Computed values

hybrid DFT (HSE06) gives dihafnium nitride (Hf$_2$N) (space group P4$_2$/mnm, no. 136) a density of states within about 0.4 eV of the Fermi energy of 0.320 states/eV per atom and a maximum phonon frequency at Γ (simulation cell) of 568.8 1/cm.
EAM (force field) gives ordered Zr$_{0.5}$Ti$_{0.5}$TaMo$_3$ (space group Amm2, no. 38) a bulk modulus B of 216 GPa.
DFT (r2SCAN) gives InGa$_3$P$_3$Bi (space group R3m, no. 160) an average volume per atom of 24.2 Å^3/atom.
r²SCAN+D3(BJ) predicts that P (space group P2/m) (+1% uniaxial strain along [010], other dimensions held) has a mean nearest-neighbor separation of 2.217 Å, a distance from phosphorus to the closest atom in its first coordination shell of 2.217 Å and a longest P–X distance (X = first-shell neighbor) of 2.247 Å.
DFT (r2SCAN) gives IrBa$_2$ (space group P6$_3$mc, no. 186) a ρ(300 K) of 95.1 micro-ohm cm.
SCAN+rVV10 gives PtTiGe (space group P6$_3$/mmc, no. 194) a theoretical band gap E$_g$ of 0.00 eV.
DFT (PBEsol) gives wurtz-stannite Cu$_2$MgSiS$_4$ (ε$_{biax}$ = -3.6% in the (010) plane) an average volume per atom of 17.7 Å^3/atom. In experiments on unstrained Cu2MgSiS4 (Pmn21), the volume is 18.83 Å³/atom (293 K, diffraction).
hybrid DFT (HSE06) gives ordered GaP$_{0.2}$As$_{0.8}$ (space group I$\bar{4}$, no. 82) a theoretical E$_g$ (direct) of 1.557 eV. Experimentally, GaP0.2As0.8 (alloy, F-43m) has a band gap of 1.67 eV (polycrystal, 1e+17 carriers per cm³, 300 K, direct, electroreflectance).
DFT (PBEsol) predicts that Na2ThAs2 (space group P-3m1) has a lowest optical phonon frequency at Γ (imaginary shown as negative) of 109.1 1/cm, an average electronic part of the relative permittivity of 10.66 and a n$_{avg}$ (long-wavelength limit, mean over directions) of 3.265.
TPSS gives ordered W$_{0.75}$Mo$_{0.25}$ (space group Ama2, no. 40) (remark: doubtful: it includes the strain energy of another functional's geometry) a ΔH$_f$ of 0.10 eV per atom.
DFT (LDA) predicts that Ag3PS4 (space group I-42m) has a m$_e$* of 0.20 m₀.
DFT (r2SCAN) predicts that Ni$_3$Fe$_2$Mn (space group P4/mmm, no. 123) has a ΔH$_f$ of -0.08 eV per atom.